GGA-PBEsol gives the (001) surface of B20 MnSi [P213] (4.5 Å film) a DOS within ~0.2 eV of E<sub>F</sub> of 0.656 states/eV per atom, an electron spin polarization in an energy window around E<sub>F</sub> of -19.92 % and a max. atomic spin moment m<sub>s</sub> of 2.842 μB.
GGA-PBE predicts that AlInO<sub>3</sub> [R3c] (remark: doubtful) has a directional harmonic mean hole mass ⟨1/m<sub>h</sub>*⟩⁻¹ of 2.675 m0.
GGA-PBEsol gives alpha-quartz silicon dioxide a volume per atom of 12.8 A^3/atom. Measurements on SiO2 (P3221) find a volume of 12.56 Å³/atom (diffraction).
GGA-PBE gives the neutral Pt<sub>Mg</sub> defect in Pt<sub>4</sub>MgLi [P-6] (relative to the pure elements, supercell of 36 atoms) (remark: doubtful: it includes the strain energy of another functional's geometry) an E<sub>f</sub> of 1.63 eV.
GGA-PBE gives the (001) surface of GeSi2 [C2/m] (13.5 Å film, hydrogen-capped) a film thickness t between the outermost non-hydrogen atom centers of 12.56 angstrom and a smallest separation between two non-hydrogen atoms of 2.361 angstrom.
GGA-PBE gives NiPtFe<sub>2</sub> [Pmmm] a lattice parameter a of 2.654 angstrom, a length of lattice vector b of 3.668 angstrom, a unit-cell parameter c of 5.229 angstrom, a theoretical density of 11.92 g/cm3, an average nearest-neighbor distance of 2.522 angstrom and a shortest interatomic distance d<sub>min</sub> of 2.449 angstrom.
GGA-PBE gives NbTaAsP [Imm2] a DOS within ~0.2 eV of E<sub>F</sub> of 0.172 states/eV per atom.
optB88-vdW gives the (100) surface of CdSnO3 [C2/m] (11.6 Å film) an electron affinity (EA) of 6.29 eV.